Calculations on Ni2B (space group I4/mcm) with WC yield a density of states within about 0.2 eV of the Fermi level of 0.607 states/eV per atom. With LDA, we obtain for PbSi5 (space group C2/m) (+2.4% biaxial strain in the (001) plane) an energy relative to the unstrained cell of 12.73 meV/atom and a mean in-plane stress, positive in tension of 3.708 GPa. With SevenNet-l3i5 (machine-learned potential), we obtain for Cd4HgS5 (space group I-4m2) a formation energy of -0.54 eV/atom. Calculations on Bi2VSbO8 (space group I-4) with vdW-DF2 yield a hole mass (harmonic mean over directions) of 1.369 m_e. With PET-OMat-S (machine-learned potential), we obtain for β-Cr2N (space group P-31m) (remark: without LO-TO splitting) a highest zone-center phonon of 661 cm-1. With PBEsol, we obtain for BaScGeF (space group P4/nmm) (+1% biaxial strain in the (110) plane) an energy relative to the unstrained cell of 1.247 meV/atom and a mean in-plane stress, positive in tension of 0.807 GPa. With PBEsol, we obtain for CuGaSiSe4 (space group I-4) a lowest optical phonon at the zone centre (negative if imaginary) of 72.59 cm⁻¹, a mean electronic relative permittivity of 8.934, a mean lattice thermal conductivity at 300 K of 7.019 W/(m K), a lattice thermal conductivity across the c axis at 300 K of 6.117 W/(m K), a lattice thermal conductivity along the c axis at 300 K of 8.823 W/(m K) and a mean lattice thermal conductivity at 300 K with a single isotope of each element of 7.162 W/(m K). Calculations on BiScS3 (space group P21/m) (on the lattice of BiInS3) with PBEsol yield a calculated band gap of 1.54 eV. Calculations on Sb2S2Se (space group R-3m) (at 3 GPa) with HSE06+D3(BJ) yield a volume of 22.5 Å³/atom. With TM, we obtain for LaAgGa2Al (space group I-4m2) a density of states within about 0.2 eV of the Fermi level of 0.258 states/eV per atom. With vdW-DF3-opt2, we obtain for PtAu4 (space group I4/m) a calculated band gap of 0.00 eV. With r2SCAN, we obtain for BaMg2SbBi (space group P3m1) a density of 5.146 g/cm³, a mean distance to the nearest neighbour of 3.041 Å, a lattice constant a of 4.832 Å, a lattice constant c of 8.246 Å and a mean distance from the Ba site to its 6 nearest neighbours of 3.557 Å. With HSE06, we obtain for SrHN (space group I4mm) a formation energy of -0.70 eV/atom. Calculations on ScVO2Cl2 (space group Pmm2) with rev-vdW-DF2 yield a magnetic moment of 0.33 μB/atom. With HSE06, we obtain for GaAl2Sb3 (space group Imm2) a calculated smallest direct gap of 1.625 eV. With PET-OMat-S (machine-learned potential), we obtain for Nb2CrMn (space group Fm-3m) (-2% uniaxial strain along [001]) (remark: without LO-TO splitting) a highest zone-center phonon of 263 cm-1. Measurements on Ba3Lu4O9 (R3) find a band gap of 5.64 eV (powder, diffuse reflectance). Calculations on Ba3Lu4O9 (space group R-3) with AM05 yield a calculated smallest direct gap of 3.449 eV. With PBEsol, we obtain for La3In2 (space group I4/mmm) a volume of 29.7 Å³/atom. Calculations on AgHgInSe3 (space group Cm) with PBEsol (remark: doubtful: two programs disagree under PBEsol) yield a mean lattice thermal conductivity at 300 K of 0.900 W/(m K) and a mean lattice thermal conductivity at 300 K with a single isotope of each element of 0.901 W/(m K). With HSE06, we obtain for Sc2InGaN4 (space group Cmmm) (remark: doubtful: it includes the strain energy of another functional's geometry) a formation energy of -0.97 eV/atom. With r2SCAN, we obtain for CdAl4Sb4S (space group R3m) (remark: without LO-TO splitting) a highest zone-center phonon of 437 cm-1. With HSE06, we obtain for ordered Ca0.25Sr0.75S (space group Cmmm) a volume of 26.4 Å³/atom. With PET-OMAD-S (machine-learned potential), we obtain for CsZn4BiAs2 (space group P4/mmm) (at 1 GPa) a volume of 23.7 Å³/atom. With PBEsol+SOC, we obtain for Sr2MnO2Cl2 (space group I4/mmm) (+1.6% uniaxial strain along [001], other dimensions held) a magnetic moment of 0.66 μB/atom. Experimentally, unstrained Mg2Si (Fm-3m) has a volume of 21.34 Å³/atom (diffraction). Calculations on beta-Mg2Si (+1.2% uniaxial strain along [001]) with r2SCAN+rVV10 yield a volume of 21.2 Å³/atom. When unstrained LaSeF (P4/nmm) is measured, the band gap is 2.3 eV (powder, diffuse reflectance). Calculations on LaSeF (space group R-3m) (on the lattice of LaSF) with HSE06 yield a calculated band gap of 3.23 eV. Calculations on CaN6 (space group Fddd) with HSE06 yield a volume of 13.4 Å³/atom. With PBEsol, we obtain for TiSnO4 (space group I-4m2) a highest zone-centre vibration of the computed cell of 785.2 cm⁻¹ and an energy of mixing from TiO2 and SnO2 in the I41/amd structure of 39.03 meV/atom. Calculations on InGa2P2As (space group Cm) with SCAN+rVV10 yield a volume of 22.6 Å³/atom. With PBEsol, we obtain for Na2RaSnSe4 (space group I-42m) a bulk modulus of 28 GPa. Calculations on CaSnSe2 (space group P4/mmm) with OFR2 yield a volume of 26.0 Å³/atom. Calculations on Sr2CaO3 (space group P-3m1) (-1% biaxial strain in the (0001) plane) with r2SCAN yield a strain normal to the (0001) plane of 0.638 %.